Computed values

1. titanium tin carbide MAX phase (#194): optB86b-vdW formation energy -0.80 eV per atom
2. infinite-layer LaNiO2: PBE+D3 formation energy -2.21 eV per atom
3. BST50 (#225): HSEsol formation energy -3.36 eV per atom
4. α-lithium zinc phosphate: DFT-PBE formation energy -2.14 eV per atom
5. AuCu3-type LaPd3: optB88-vdW formation energy -0.84 eV per atom
6. cubic Laves phase LuIr2: optB86b-vdW formation energy -0.80 eV per atom
7. Ca4GdO(BO3)3 (Cm): DFT (LDA) formation energy -3.31 eV per atom
8. BaV2O5(SeO3) (#62): DFT-PBE formation energy -2.15 eV per atom
9. calcite-type ferric borate: B3LYP formation energy -2.19 eV per atom
10. CaTi2O4-type magnesium chromite: revTPSS formation energy -2.23 eV per atom [measured: MgCr2O4 (Fd-3m): formation enthalpy = -1784 kJ/mol (298.15 K, assessed experimental thermochemistry)]
11. rock-salt barium monoxide (#225): vdW-DF2 formation energy -2.90 eV per atom [measured: formation enthalpy = -553.5 kJ/mol (NaCl type, 298 K)]
12. KIn(TeO3)2 (Pnma): r2SCAN+D3 formation energy -1.53 eV per atom
13. cubic boron phosphide: hybrid DFT (HSE06) formation energy -0.49 eV per atom [measured: formation enthalpy = -115 kJ/mol (give or take 0.024, from β-rhombohedral boron and white phosphorus, at 298 K, by fluorine combustion calorimetry)]
14. LiN3 (C2/m): optB88-vdW formation energy -0.24 eV per atom [measured: formation enthalpy = 2.6 kcal/mol (298 K)]
15. chalcopyrite magnesium silicon phosphide (#122): PBE+D3 formation energy -0.43 eV per atom
16. cubic Laves phase ZrCo2: B3LYP formation energy -0.16 eV per atom [measured: formation enthalpy = -107 kJ/mol (298 K, direct synthesis calorimetry)]
17. BaHo2CuO5 (#62): DFT (LDA) formation energy -3.08 eV per atom
18. colquiriite lithium calcium aluminum fluoride: hybrid DFT (HSE06) formation energy -3.74 eV per atom
19. K2Hg3Sn2S8 (Aea2): r2SCANh formation energy -0.67 eV per atom
20. L12 TaRh3: LAK formation energy -0.61 eV per atom
21. cesium bismuth telluride (#12): HSE06+D3 formation energy -0.41 eV per atom
22. Ni2TaAl (#225): vdW-DF-cx formation energy -0.47 eV per atom
23. TmAu3 (Pmmn): revPBE+D3 formation energy -0.73 eV per atom
24. cerussite (PbCO3) (Pnma): MACE-MPA-0 (a learned potential that was trained on PBE), at its own relaxed structure and not DFT's formation energy -1.34 eV per atom [measured: formation enthalpy = -700 kJ/mol (cerussite, 298 K)]
25. NaSc(SeO3)2 (#62): LAK formation energy -1.90 eV per atom
26. beta-NaFeO2-type zinc germanium nitride: B3LYP formation energy -0.18 eV per atom
27. monazite neodymium orthophosphate: HSE06+D3 formation energy -3.21 eV per atom [measured: formation enthalpy = -1965 kJ/mol (monazite, powder, 298.15 K, high temperature drop solution calorimetry)]
28. hexagonal MnPtGa (#194): rVV10 formation energy -0.35 eV per atom
29. YNiAl2 (#63): PET-OMat (a learned potential that was trained on PBE), at its own relaxed structure and not DFT's formation energy -0.65 eV per atom
30. cubic double perovskite Ba2YbTaO6: DFT (r2SCAN) formation energy -3.38 eV per atom
31. Rb5Li6B11O22 (#5): vdW-DF-cx formation energy -2.40 eV per atom
32. diaspore (aluminium oxyhydroxide): BEEF-vdW formation energy -2.26 eV per atom [measured: formation enthalpy = -2000 kJ/mol for Al2O3(H2O) (diaspore, 298 K)]